1. Pb4SnS3Te2 [#44]: HSE06 average electron effective mass 0.18 m0
2. Cs2KMoCl6 [Fm-3m]: AM05 largest atomic spin magnetic moment 2.389 μB
3. NaLiPd3O4 [#44]: HSE06 mean interatomic distance between lithium and its 4 nearest neighbouring atoms 2.108 angstrom
4. CoGe2 [#64], (100) in-plane biaxial strain of +3%: PET-MAD-S 1.6 (machine-learned potential) strain energy Es 17.03 meV per atom, mean in-plane normal stress in the tension-positive convention 6.304 GPa
5. Nb6CN5 [P-3m1]: PBEsol N(E) within ~0.4 eV of EF 0.445 states/eV per atom, isotropic shear modulus μ (Hill approximation) 160.4 GPa, VRH Young's modulus 413.2 GPa, C11 533.1 GPa, C12 193.8 GPa, C13 250.3 GPa
6. TaSi4C5 [P3m1]: r²SCAN formation energy from the elements -0.17 eV per atom
7. SnGeSi [#12], (100) in-plane biaxial strain of -0.8%: PBEsol N(E) within ~0.2 eV of EF 0.039 states/eV per atom, strain energy Es 1.413 meV per atom, mean in-plane normal stress in the tension-positive convention -1.121 GPa
8. Ba2In2O5 [Ima2]: r²SCAN volume per atom 17.0 Å3/atom [measured: volume 16.97 Å³/atom (diffraction)]